Computed values

Calculations on RhSi2 (space group Fm-3m) with r2SCAN yield a mean atomic volume of 15 Å³/atom.
Calculations on ZrTiFe2 (space group P4/mmm) with PBEsol yield a mean atomic volume of 14 Å³/atom.
Calculations on MgCd4Se4S (space group P1) with vdW-DF3-opt2 yield a mean atomic volume of 28 Å³/atom.
With MACE-MPA-0 (machine-learned potential), we obtain for LaAuSi (space group P63mc, #186) (remark: doubtful) a mean atomic volume of 24 Å³/atom.
With Tersoff (force field), we obtain for ordered Ge0.125Si0.875 (space group Cm, #8) ((001) in-plane biaxial strain of -2.4%) a mean atomic volume of 20 Å³/atom.
Calculations on TiAlSi (space group P-62m, #189) with r2SCAN yield a mean atomic volume of 15 Å³/atom.
With PET-OMat-S (machine-learned potential), we obtain for ordered Sn0.25Si0.75 (space group P3m1, #156) a mean atomic volume of 24 Å³/atom.
With PBEsol, we obtain for NbRuRhPt (space group Pmmm, #47) a mean atomic volume of 15 Å³/atom.
With PET-MAD-S 1.6 (machine-learned potential), we obtain for HfPtGe (space group P-62m, #189) a mean atomic volume of 17 Å³/atom.
With PET-OMAD-S (machine-learned potential), we obtain for Hf3ZrCN3 (space group Pmm2, #25) a mean atomic volume of 12 Å³/atom.
With r2SCAN, we obtain for Al2CO (space group R-3m, #166) a mean atomic volume of 10 Å³/atom.
Calculations on hexagonal close-packed Pd with EAM (force field) yield a mean atomic volume of 15 Å³/atom. Experiment gives Pd (Fm-3m) a volume of 14.75 Å³/atom (diffraction).
With AM05, we obtain for ScHfAu4 (space group P4/mmm) a mean atomic volume of 18 Å³/atom.
Calculations on K2ZnSe2 (space group Ibam) with MACE-MPA-0+D3(BJ) (machine-learned potential) yield a mean atomic volume of 29 Å³/atom.
With LDA, we obtain for Ba2SrAs2 (space group P-3m1, #164) ((0001) in-plane biaxial strain of +0.75%) a mean atomic volume of 34 Å³/atom.
Calculations on Ag4Mg2InGa (space group P4/mmm, #123) with PET-OMat-S (machine-learned potential) yield a mean atomic volume of 18 Å³/atom.
Calculations on Zr2AgAuZn2 (space group P-6m2) (at 2.5 GPa) with r2SCAN yield a mean atomic volume of 17 Å³/atom.
With r2SCAN+SOC, we obtain for In2GaTe2Se (space group P-3m1, #164) ((11-20) in-plane biaxial strain of +1.5%) a mean atomic volume of 27 Å³/atom.
With HSE06, we obtain for RbLi2ScSb2 (space group P-3m1, #164) a mean atomic volume of 27 Å³/atom.
With BLYP, we obtain for AgCu (space group P63/mmc, #194) a mean atomic volume of 19 Å³/atom.
With r2SCAN+D3(BJ)+SOC, we obtain for SiSn (space group P63mc) a mean atomic volume of 27 Å³/atom.
With PET-OMAD-S (machine-learned potential), we obtain for ordered Sc0.6In0.4N (space group R-3m, #166) a mean atomic volume of 12 Å³/atom.
Calculations on CuAuSn (space group I4/mmm, #139) ((001) in-plane biaxial strain of +1.5%) with LDA yield a mean atomic volume of 18 Å³/atom.
With SevenNet-l3i5 (machine-learned potential), we obtain for Mn2Mo (space group Fmmm, #69) a mean atomic volume of 13 Å³/atom.